First-principles data

[DFT-r2SCAN] orthorhombic Ag3Zn2Al (Cmmm, no. 65) (remark: without LO-TO splitting): highest phonon wavenumber at q = 0 (without LO–TO splitting) = 243 cm-1
[DFT-r2SCAN] cubic Mo3In (Pm-3n, no. 223) (remark: without LO-TO splitting): highest phonon wavenumber at q = 0 (without LO–TO splitting) = 240 cm-1
[MEAM (force field)] cubic VPt3 (Pm-3m, no. 221), under uniaxial strain of -3% in the [001] direction (remark: without LO-TO splitting): highest phonon wavenumber at q = 0 (without LO–TO splitting) = 400 cm-1
[DFT-PBEsol] orthorhombic Sc2B3N5 (Imm2, no. 44) (remark: without LO-TO splitting): highest phonon wavenumber at q = 0 (without LO–TO splitting) = 1099 cm-1
[rVV10] InAlSe3 (C2/m), at 1.5 GPa (remark: without LO-TO splitting): highest phonon wavenumber at q = 0 (without LO–TO splitting) = 371 cm-1
[DFT-r2SCAN] orthorhombic CsRb2MgCl5 (Immm, no. 71) (remark: without LO-TO splitting): highest phonon wavenumber at q = 0 (without LO–TO splitting) = 281 cm-1
[MACE-MPA-0 (machine-learned potential)] trigonal Ga3AlP2Sb2 (P3m1, no. 156) (remark: without LO-TO splitting): highest phonon wavenumber at q = 0 (without LO–TO splitting) = 403 cm-1
[DFT-r2SCAN] tetragonal Lu10CuAu (I4/mmm, no. 139), under uniaxial strain of +1.2% in the [001] direction (remark: without LO-TO splitting): highest phonon wavenumber at q = 0 (without LO–TO splitting) = 119 cm-1
[r2SCAN+rVV10] hexagonal BN (P-6m2, no. 187), under uniaxial strain of -4.5% in the [1-100] direction, other dimensions fixed (remark: without LO-TO splitting): highest phonon wavenumber at q = 0 (without LO–TO splitting) = 1527 cm-1; vs observed: unstrained BN (hexagonal, P63/mmc): highest zone-centre phonon = 1370 cm⁻¹ (Lorentz oscillator parameters from literature infrared data)
[PET-OMAD-S+D3(BJ) (machine-learned potential)] orthorhombic Cd3STe2 (Imm2, no. 44), biaxial ε∥ = -3%, (001) plane (remark: without LO-TO splitting): highest phonon wavenumber at q = 0 (without LO–TO splitting) = 282 cm-1
[DFT-r2SCAN] Cd3Zn2S5 (R3m) (remark: without LO-TO splitting): highest phonon wavenumber at q = 0 (without LO–TO splitting) = 335 cm-1
[DFT-r2SCAN] tetragonal AgCuMgSiTe4 (I-4, no. 82) (remark: without LO-TO splitting): highest phonon wavenumber at q = 0 (without LO–TO splitting) = 348 cm-1
[DFT-r2SCAN] rhombohedral In3GaAs3P (R3m, no. 160) (remark: without LO-TO splitting): highest phonon wavenumber at q = 0 (without LO–TO splitting) = 322 cm-1
[SevenNet-l3i5 (machine-learned potential)] tetragonal Ba2Zn2OSe2F2 (I4/mmm, no. 139) (remark: without LO-TO splitting): highest phonon wavenumber at q = 0 (without LO–TO splitting) = 285 cm-1
[DFT-HSE06] K2HgSnSe4 (I-42m), +3% biaxial strain in the (001) plane, other dimensions held (remark: without LO-TO splitting): highest phonon wavenumber at q = 0 (without LO–TO splitting) = 241 cm-1
[rVV10] tetragonal Li4NI (P4/nmm, no. 129) (remark: without LO-TO splitting): highest phonon wavenumber at q = 0 (without LO–TO splitting) = 708 cm-1
[SG4] hexagonal SrAg2Al3 (P6/mmm, no. 191), at the lattice parameters of SrPd2Al3 (remark: without LO-TO splitting): highest phonon wavenumber at q = 0 (without LO–TO splitting) = 382 cm-1
[DFT (LDA)] hexagonal VCoGe (P63/mmc, no. 194), biaxial ε∥ = -2.4%, (0001) plane (remark: without LO-TO splitting): highest phonon wavenumber at q = 0 (without LO–TO splitting) = 341 cm-1
[DFT-PBEsol] Ti5V3 (P4/mmm) (remark: without LO-TO splitting): highest phonon wavenumber at q = 0 (without LO–TO splitting) = 241 cm-1
[r2SCAN+D3(BJ)] trigonal Ta2Mo2S7Se (P3m1, no. 156) (remark: without LO-TO splitting): highest phonon wavenumber at q = 0 (without LO–TO splitting) = 455 cm-1
[DFT-r2SCAN] rhombohedral BaTiO3 (R3m), -0.8% biaxial strain in the (11-20) plane (remark: without LO-TO splitting): highest phonon wavenumber at q = 0 (without LO–TO splitting) = 533 cm-1; vs observed: unstrained BaTiO3 (R3m): highest zone-centre phonon = 522 cm⁻¹ (single crystal, Raman scattering)
[DFT-HSE06] antiperovskite Mn3CuN (Pm-3m) (remark: not the ground state; without LO-TO splitting): highest phonon wavenumber at q = 0 (without LO–TO splitting) = 626 cm-1
[DFT-PBEsol] rhombohedral NaYBi2O6 (R3, no. 146), at the lattice parameters of NaScBi2O6 (remark: without LO-TO splitting): highest phonon wavenumber at q = 0 (without LO–TO splitting) = 558 cm-1
[DFT-PBEsol] rhombohedral Mg3Sc2 (R-3m, no. 166) (remark: without LO-TO splitting): highest phonon wavenumber at q = 0 (without LO–TO splitting) = 238 cm-1
[DFT (LDA)] tetragonal SrAgO2 (P4/mmm, no. 123), under uniaxial strain of +1.6% in the [001] direction, other dimensions fixed (remark: without LO-TO splitting): highest phonon wavenumber at q = 0 (without LO–TO splitting) = 596 cm-1
[DFT-r2SCAN] tetragonal RbMg4SbBi2 (P4/mmm, no. 123) (remark: without LO-TO splitting): highest phonon wavenumber at q = 0 (without LO–TO splitting) = 268 cm-1
[MACE-MPA-0 (machine-learned potential)] orthorhombic TiRu2RhAl2 (Cmmm, no. 65) (remark: without LO-TO splitting): highest phonon wavenumber at q = 0 (without LO–TO splitting) = 315 cm-1
[DFT-HSE06] cubic Ba2AlBiO6 (Fm-3m, no. 225) (remark: without LO-TO splitting): highest phonon wavenumber at q = 0 (without LO–TO splitting) = 711 cm-1
[MACE-MPA-0+D3(BJ) (machine-learned potential)] rhombohedral Cd3Hg2Se2Te3 (R3m, no. 160) (remark: without LO-TO splitting): highest phonon wavenumber at q = 0 (without LO–TO splitting) = 173 cm-1
[WC] B1 YN (remark: without LO-TO splitting): highest phonon wavenumber at q = 0 (without LO–TO splitting) = 186 cm-1
[PET-OMat-S (machine-learned potential)] ZrNbN2 (Pmma) (remark: without LO-TO splitting): highest phonon wavenumber at q = 0 (without LO–TO splitting) = 620 cm-1
[PET-OMat-S (machine-learned potential)] Ga3AlAs3N (Pmm2) (remark: without LO-TO splitting): highest phonon wavenumber at q = 0 (without LO–TO splitting) = 475 cm-1